Simulation summary

With HSE06, we obtain for Cs8AgAuBr6 in Immm an atomic volume of 51.0 Å³/atom.
Measurements on undoped AlAgTe2 (I-42d) find a band gap of 2.27 eV (300 K, room-temperature measurement quoted from Tell et al.). With HSE06, we obtain for arsenic at the aluminum position (As_Al) in chalcopyrite AlAgTe2 (substitution level 1/8) a computed largest E_g near the Fermi energy of 1.652 eV and a computed occupied-unoccupied gap of 1.652 eV.
Calculations on a neutral chlorine interstitial (Cl_i) in MnTl2Cl2Br4 in I4/mmm (36 atoms per supercell, pure elements as reference) with r2SCAN (remark: doubtful: the cell's symmetry or starting geometry may have kept it from a lower structure) yield a defect formation energy of 1.62 eV.
With r2SCAN+SOC, we obtain for Ti substituting for Sc in ScZrRh2 in P4/mmm (1 in 8) a N(E) within ~0.4 eV of E_F of 0.760 states/eV per atom.